Computed values

Calculations on tetragonal Li3TlH8N4 (#82) with PET-OMAD-S (machine-learned potential) yield a volume of 10.4 Å³/atom.
With MACE-MPA-0 (machine-learned potential), we obtain for orthorhombic CuBa2O3 (#71) a volume of 17.5 Å³/atom.
With PBE+rVV10L, we obtain for rhombohedral AgNb (#166) a volume of 17.6 Å³/atom.
With DFT-r2SCAN, we obtain for Sn6SSe3Te2 (C2/m) a volume of 28.5 Å³/atom.
With DFT-r2SCAN, we obtain for antifluorite Li2O (external pressure of 6 GPa) a volume of 7.5 Å³/atom. Experimentally, Li2O (Fm-3m) at ambient pressure has a volume of 8.26 Å³/atom (diffraction).
Calculations on PrNi9Tl2 (R-3m) with DFT-PBE yield a volume of 14.4 Å³/atom.
With PET-OMat-S (machine-learned potential), we obtain for WGeSi (I4mm) a volume of 14.5 Å³/atom.
Calculations on orthorhombic GeO2 (#20) with revPBE yield a volume of 17.0 Å³/atom. As measured, GeO2 (P42/mnm) has a volume of 9.20 Å³/atom (diffraction).
Calculations on hexagonal CrTi6C4Al (#187) (biaxially strained by +1% in the (0001) plane) with DFT-PBE yield a volume of 12.7 Å³/atom.
Calculations on rhombohedral HfSrP2 (#166) (external pressure of 2 GPa) with SevenNet-l3i5 (machine-learned potential) yield a volume of 22.4 Å³/atom.
Calculations on rhombohedral AlLuLa2O6 (#148) with SevenNet-l3i5 (machine-learned potential) yield a volume of 12.9 Å³/atom.
Calculations on CoFe7B4 (Cmm2) with DFT-PBEsol yield a volume of 8.6 Å³/atom.
Calculations on monoclinic NiPd3Ge2Si2 (#6) with MACE-MPA-0 (machine-learned potential) yield a volume of 14.9 Å³/atom.
With PET-MAD-S 1.6 (machine-learned potential), we obtain for trigonal MoTiN2 (#156) (biaxially strained by -4.5% in the (10-10) plane) a volume of 9.4 Å³/atom.
Calculations on orthorhombic GeSi2 (#74) with DFT-PBEsol yield a volume of 20.9 Å³/atom.
With DFT-PBEsol, we obtain for hexagonal Y2Sr2CP2 (#187) (uniaxial [1-100] strain of -1.5%) a volume of 26.1 Å³/atom.
With optB88-vdW, we obtain for hexagonal ordered W0.5Mo0.5O2 (#187) (biaxially strained by -1% in the (0001) plane) a volume of 11.3 Å³/atom.
With DFT-PBEsol, we obtain for rhombohedral PbRb2SeSO6 (#166) a volume of 18.2 Å³/atom.
With GFN1-xTB (tight binding), we obtain for trigonal ordered WS0.75Se1.25 (#156) (biaxially strained by -3% in the (0001) plane) a volume of 17.1 Å³/atom.
Calculations on TaNbSb2O10 (Pm) with DFT-PBEsol yield a volume of 13.8 Å³/atom.
With PET-MAD-S 1.6 (machine-learned potential), we obtain for zinc blende ZnSe (#216) a volume of 22.7 Å³/atom. As measured, it has a volume of 22.76 Å³/atom (diffraction).
With vdW-DF, we obtain for tetragonal ordered In0.75Ga0.25Te (#97) (biaxially strained by +2.25% in the (001) plane) a volume of 37.9 Å³/atom.
Calculations on PbTiO2S (P4/mmm) with DFT-PBE yield a volume of 15.7 Å³/atom.
With MACE-MPA-0+D3(BJ) (machine-learned potential), we obtain for hexagonal SnMgSc2O6 (#187) a volume of 12.1 Å³/atom.